{"compound": "ordered GeS0.125Se0.625Te0.25", "space_group": "No. 6", "method": "r2SCAN meta-GGA", "harmonic average of the effective mass of holes over crystal directions [m0]": 0.370}
{"compound": "FeCo", "space_group": "No. 221", "method": "DFT (PBEsol)", "mass density [g cm⁻³]": 8.709, "mean NN distance [angstrom]": 2.422, "a [angstrom]": 2.797, "average of the 12 shortest interatomic distances from the Co site [angstrom]": 2.547, "measured": "density 8.2 g/cm³ (wairauite), a = 2.856 Å"}
{"compound": "ordered Ba0.5Sr0.5TiO3", "space_group": "No. 38", "method": "DFT (PBEsol)", "V/N [Å³/atom]": 12.2}
{"compound": "ordered Hf0.4Ti0.6N", "space_group": "No. 166", "method": "DFT (PBE)", "a [angstrom]": 3.109, "lattice parameter c [angstrom]": 37.59, "mass density [g cm⁻³]": 9.034, "mean NN distance [angstrom]": 2.176, "shortest Hf nearest-neighbour distance [angstrom]": 2.215, "maximum first-shell bond length around hafnium [angstrom]": 2.223}
{"compound": "MnCoPtNi5", "space_group": "No. 47", "system": "-1.5% biaxial strain parallel to (001), zero out-of-plane strain", "method": "DFT (PBE)", "mean NN distance [angstrom]": 2.494, "shortest Ni nearest-neighbour distance [angstrom]": 2.483, "maximum first-shell bond length around nickel [angstrom]": 2.606}
{"compound": "wurtzite AlSb", "space_group": "P63mc", "system": "+2.4% biaxial strain in the (0001) plane", "method": "r2SCAN meta-GGA", "V/N [Å³/atom]": 30.7, "measured": "unstrained AlSb (F-43m): volume 28.86 Å³/atom (diffraction)"}
{"compound": "Ge5C3", "space_group": "No. 215", "method": "MACE-MPA-0 (machine-learned potential)", "V/N [Å³/atom]": 14.6}
{"compound": "TiMo2NbS8", "space_group": "P3m1", "system": "+2% biaxial strain in the (0001) plane, other dimensions held", "method": "PBE+D3(BJ)", "mean NN distance [angstrom]": 2.437, "shortest S nearest-neighbour distance [angstrom]": 2.419, "maximum first-shell bond length around sulfur [angstrom]": 2.466}
{"compound": "Ta5Al2C3", "space_group": "R-3m", "system": "+2% biaxial strain in the (0001) plane", "method": "DFT (PBE)", "density of states N(E) averaged over approximately E_F ± 0.2 eV [states/eV per atom]": 0.272, "E(ε) − E(0) [meV per atom]": 13.87, "avg. in-plane stress (+ = tension) [GPa]": 7.383}
{"compound": "BiSbSe2I2", "space_group": "No. 31", "method": "PBE+D3(BJ)", "a [angstrom]": 4.152, "lattice parameter b [angstrom]": 8.634, "lattice parameter c [angstrom]": 10.49, "mass density [g cm⁻³]": 6.559, "mean NN distance [angstrom]": 2.873, "shortest Sb nearest-neighbour distance [angstrom]": 2.641}
{"compound": "GeSiO4", "space_group": "Cmmm", "system": "-1.5% biaxial strain in the (001) plane", "method": "DFT-LDA", "total (electronic + ionic) dielectric constant": 11.2}
{"compound": "tin disulfide", "space_group": "No. 122", "method": "PBE+D3(BJ)+SOC", "remark": "doubtful: it includes the strain energy of another functional's geometry", "formation energy per atom [eV/atom]": -0.41, "measured": "SnS2 (P-3m1): formation enthalpy -36.7 kcal/mol (298 K)"}
{"compound": "CaHfTa2O8", "space_group": "No. 3", "method": "DFT (PBE)", "calculated direct band gap [eV]": 4.080}
{"compound": "NiZnO2", "space_group": "No. 1", "method": "DFT (PBE)", "remark": "doubtful: the gap is so narrow that the bands may be inverted", "CBM effective mass [m0]": 0.26}
{"compound": "CuTa", "space_group": "Cmcm", "method": "PET-MAD-S 1.6 (machine-learned potential)", "remark": "doubtful: it relaxed to a cell whose proportions differ from the given one's by over 8%", "V/N [Å³/atom]": 14.9}
{"compound": "Hf2TiN3", "space_group": "Immm", "system": "+3% biaxial strain in the (010) plane", "method": "PET-MAD-S 1.6 (machine-learned potential)", "V/N [Å³/atom]": 11.6}
{"compound": "ordered Si0.5Ge0.25Sn0.25", "space_group": "No. 25", "system": "uniaxial strain ∥ [001]: +3%, transverse dimensions constant", "method": "PW91", "E(ε) − E(0) [meV per atom]": 7.201, "tension-positive uniaxial stress [GPa]": 3.115}
{"compound": "Li5V2Fe5O12", "space_group": "C2", "method": "r2SCAN meta-GGA", "total magnetic moment per atom [μ_B/atom]": 0.37}
{"compound": "MgZn2O3", "space_group": "No. 8", "system": "biaxial ε_∥ = +1.5%, (001) plane", "method": "PET-OMAD-S (machine-learned potential)", "E(ε) − E(0) [meV per atom]": 2.764, "avg. in-plane stress (+ = tension) [GPa]": 2.479}
{"compound": "Ag2LiScCl6", "space_group": "No. 225", "system": "external pressure of 3 GPa", "method": "AM05", "harmonic average of the effective mass of holes over crystal directions [m0]": 1.249}
{"compound": "BaAl2HfO6", "space_group": "No. 155", "method": "DFT (PBE)", "formation energy per atom [eV/atom]": -2.80}
{"compound": "GaAlO3", "space_group": "No. 8", "method": "DFT (PBEsol)", "average distance from the Ga site to its first coordination shell [angstrom]": 2.024}
{"compound": "TiCo", "space_group": "No. 221", "system": "biaxial ε_∥ = -0.75%, (001) plane", "method": "MEAM (force field)", "V/N [Å³/atom]": 12.4}
{"compound": "Rb4HCl3", "space_group": "No. 123", "method": "r2SCAN meta-GGA", "harmonic average of the effective mass of holes over crystal directions [m0]": 2.071}
{"compound": "ordered InGa0.5Al0.5S3", "space_group": "No. 187", "method": "PBE+D3", "formation energy per atom [eV/atom]": -0.73}
{"compound": "BaCuF4", "space_group": "No. 36", "system": "+3% biaxial strain parallel to (001), zero out-of-plane strain", "method": "DFT (PBE)", "total magnetic moment per atom [μ_B/atom]": 0.17}
{"compound": "SrFI", "space_group": "P63/mmc", "method": "revPBE", "calculated direct band gap [eV]": 3.934}
{"compound": "Hf2CN", "space_group": "No. 166", "system": "uniaxially strained by +0.75% along [0001]", "method": "SevenNet-l3i5 (machine-learned potential)", "E(ε) − E(0) [meV per atom]": 0.690, "tension-positive uniaxial stress [GPa]": 2.439}
{"compound": "Mn6NiAlC2", "space_group": "No. 123", "method": "r2SCAN meta-GGA", "density of states N(E) averaged over approximately E_F ± 0.2 eV [states/eV per atom]": 0.394, "near-E_F spin polarization [%]": -4.02, "maximum spin magnetic moment on a single atom [μ_B]": 2.925}
{"compound": "InAl5P2As4", "space_group": "Pmm2", "system": "+2.4% biaxial strain in the (010) plane", "method": "GFN1-xTB (tight binding)", "E(ε) − E(0) [meV per atom]": 8.906, "avg. in-plane stress (+ = tension) [GPa]": 2.632}
{"compound": "KTlCr2F6", "space_group": "Fm-3m", "method": "r2SCAN0", "total magnetic moment per atom [μ_B/atom]": 0.80}
{"compound": "ordered W0.5Mo0.5Ge0.5Si1.5", "space_group": "No. 99", "system": "biaxial ε_∥ = +1.2%, (001) plane", "method": "DFT (PBE)", "V/N [Å³/atom]": 14.4}